DFT results

| Formula | Symmetry | System | Theory | Remark | Result | observed |
|---|---|---|---|---|---|---|
| CdZn$_{2}$Sb$_{2}$ | P$\bar{3}$m1, #164 | - | GGA-PBE | - | computed bandgap energy 0.00 eV | - |
| bcc iron | - | - | GGA-PBEsol | - | elastic tensor component C$_{12}$ 166.2 GPa; elastic tensor component C$_{44}$ 125.4 GPa; maximum site-projected spin moment 2.084 μB | C12 136 GPa (single crystal, 300 K), C44 116 GPa (α, 298 K), ordered moment 2.22 μB (bcc, for Fe, polarised neutron diffraction) |
| NbWSi$_{4}$ | Amm2, #38 | - | vdW-DF-cx | - | computed bandgap energy 0.00 eV | - |
| Fe$_{2}$PtCo | Pmmm, #47 | - | DFT-LDA | - | density of states within about 0.2 eV of the Fermi energy 1.543 states/eV per atom; average band velocity magnitude at E$_{F}$ 2.122 10⁵ m/s; near-E$_{F}$ spin polarization 40.41 %; maximum site-projected spin moment 1.976 μB | - |
| Hf$_{2}$ZrMoN$_{4}$ | P4mm, #99 | at 4 GPa | r²SCAN | - | lattice parameter along the a axis 3.163 Å; c lattice constant 8.977 Å; density ρ 11.09 g/cm3; average nearest-neighbor distance ⟨d$_{NN}$⟩ 2.165 Å; min. N–1NN distance 2.074 Å; distance from N to its farthest first-shell neighbor 2.424 Å | - |
| rutile GeO2 | P42/mnm | +2% uniaxial strain along [001] | rigid-ion Morse (force field) | - | volume per atom 9.5 Å³/atom | unstrained GeO2 (P42/mnm): volume 9.20 Å³/atom (diffraction) |
| Bi$_{2}$Te | P4/nmm, #129 | - | PBE+D3(BJ) | - | density of states within about 0.2 eV of the Fermi energy 0.596 states/eV per atom | - |
| BaFe$_{2}$HfO$_{6}$ | R3, #146 | -1% biaxial strain in the (10-10) plane | GGA-PBE | - | magnetic moment per atom 0.00 Bohr magnetons per atom | - |
| gamma-Ge3N4 | Fd-3m | - | GGA-PBEsol | - | computed bandgap energy 1.85 eV | - |
| AgZnF3 | Pnma | - | PBE0@PBE | - | computed bandgap energy 4.32 eV | - |
| ordered AlP$_{0.5}$As$_{0.5}$ | R$\bar{3}$m, #166 | - | DFT-LDA | - | formation energy per atom -0.32 eV atom⁻¹ | - |
| lanthanum cobalt oxide | Imma, #74 | -1.5% biaxial strain in the (010) plane | CHGNet 0.3.0 (machine-learned potential) | - | strain energy 2.578 meV/atom; ⟨σ$_{∥}$⟩ (tension positive) -2.335 GPa | - |
| Ru$_{2}$Ni$_{3}$Zn | P4/mmm, #123 | on the lattice of Fe2Ni3Zn | GGA-PBEsol | - | average nearest-neighbor distance ⟨d$_{NN}$⟩ 2.478 Å; ⟨d$_{NN}$⟩ (Ru site, 12-fold coordination) 2.514 Å | - |
| alpha-NaFeO2-type SrHfN2 | R-3m | - | PET-OMat-S (machine-learned potential) | - | volume per atom 14.4 Å³/atom | - |
| Pt$_{2}$Cu$_{3}$ | P$\bar{3}$m1, #164 | - | r²SCAN | without LO-TO splitting | ω$_{max}$(Γ) 252 cm^-1 | - |
| Ca$_{2}$TiSnO$_{6}$ | P4/mmm, #123 | at 12 GPa | r²SCAN | doubtful | hole conductivity effective mass (directional harmonic mean) 1.075 m₀ | - |
| InAl3P2As2 | Pm | +0.8% biaxial strain in the (001) plane | GGA-PBE | without LO-TO splitting | ω$_{max}$(Γ) 380 cm^-1 | - |
| TaNb$_{2}$N$_{3}$ | P3m1, #156 | - | GGA-PBE | - | density of states within about 0.4 eV of the Fermi energy 0.319 states/eV per atom | - |
| Li$_{2}$AuAgSn$_{2}$ | P$\bar{6}$m2, #187 | -2% biaxial strain in the (0001) plane | rSCAN | - | density of states within about 0.2 eV of the Fermi energy 0.247 states/eV per atom | - |
| Pt3Fe | C2/m | - | GGA-PBEsol | - | density ρ 18.58 g/cm3; average nearest-neighbor distance ⟨d$_{NN}$⟩ 2.682 Å; lattice parameter along the a axis 9.071 Å; b-axis length 2.720 Å; c lattice constant 4.727 Å; conventional unit-cell parameter β 100.7 degrees | Pt3Fe (isoferroplatinum, Pm-3m): density 18.41 g/cm³ (calculated from X-ray cell) |
| Zr$_{3}$GeO$_{8}$ | Pmmm, #47 | +1% uniaxial strain along [010] | GGA-PBE | - | hole conductivity effective mass (directional harmonic mean) 2.178 m₀; strain energy 1.089 meV/atom; uniaxial stress (+ tensile, − compressive) 3.131 GPa | - |
| ordered Ga$_{0.75}$Al$_{0.25}$P | P$\bar{4}$m2, #115 | - | GLLB-SC | - | computed bandgap energy 2.60 eV | - |
| MgPd$_{6}$Au | P4/mmm, #123 | +3% biaxial strain in the (110) plane | GGA-PBEsol | - | density of states within about 0.2 eV of the Fermi energy 1.044 states/eV per atom; strain energy 21.38 meV/atom; ⟨σ$_{∥}$⟩ (tension positive) 7.562 GPa | - |
| Sr2PbTi3O9 | P4/mmm | - | PW91 | - | computed minimum vertical band gap 2.163 eV | - |
| SnCdSe$_{2}$ | - | two-dimensional structure, on the lattice of SnHgSe2 | DFT-LDA | - | computed bandgap energy 1.51 eV | - |
| cubic perovskite lanthanum chromium oxide | - | - | AM05 | not the ground state | magnetic moment per atom 0.60 Bohr magnetons per atom | - |
| ordered Ta$_{0.5}$Nb$_{0.5}$N | Imm2, #44 | - | SevenNet-0+D3(BJ) (machine-learned potential) | - | bulk modulus B 340 GPa | - |
| tetragonal potassium niobium oxide | - | +2.4% uniaxial strain along [100] | HSE | - | computed bandgap energy 2.82 eV | - |
| Ba$_{3}$AlAs$_{3}$ | Cmce, #64 | +4.5% biaxial strain in the (001) plane | PET-OMAD-S+D3(BJ) (machine-learned potential) | - | strain energy 30.89 meV/atom; ⟨σ$_{∥}$⟩ (tension positive) 3.257 GPa | - |
| MnNiSe$_{2}$ | R$\bar{3}$m, #166 | - | r²SCAN | doubtful: it includes the strain energy of another functional's geometry | formation energy per atom -0.43 eV atom⁻¹ | - |
| TiMo$_{3}$N$_{4}$ | P$\bar{6}$m2, #187 | +1.5% biaxial strain in the (0001) plane | GGA-PBE | - | lattice strain Δd/d$_{0}$ of the (0001) planes -0.798 % | - |
| Fe$_{8}$Co$_{5}$Ni$_{3}$ | P2/m, #10 | - | MACE-MPA-0 (machine-learned potential) | doubtful: it relaxed to a cell whose proportions differ from the given one's by over 8% | volume per atom 11.7 Å³/atom | - |